First-principles data

Sr2ZnWO6 (strontium zinc tungsten oxide) in I4/m was studied in r2SCAN+D3(BJ)-ATM, where its volume equals 12.4 Å³ per atom. In experiments on Sr2ZnWO6 (Fm-3m), the volume is 12.59 Å³/atom (diffraction).